Compound	Space group	experiment	Method	Remark	Enthalpy of formation [eV/atom]
ordered W0.5Mo0.5Ge0.75Si1.25	Pm	-	PBEsol	-	-0.36
ordered Na0.5Li0.5NbO3	R3	-	PBE	-	-2.53
ordered PbS0.25Se0.25Te0.5	C2/m	-	PBE	-	-0.47
Bi2SbSe3	P3m1	-	PBE+D3(BJ)	-	-0.27
ordered Hf0.5Ti0.5O2	Pc	HfTiO4 (orthorhombic alpha-PbO2 type, disordered, Pbcn): formation enthalpy = -2034 kJ/mol (powder, 298 K, oxide-melt solution calorimetry with tabulated oxide enthalpies)	LDA	doubtful: it includes the strain energy of another functional's geometry	-3.71
Nd2Fe4Co13	R3m	-	PBE	-	-0.06
ordered W0.5Mo0.5S1.5Se0.5	P3m1	-	LDA	-	-0.94
SnCdO2	P4mm	-	LDA	doubtful: it includes the strain energy of another functional's geometry	-1.22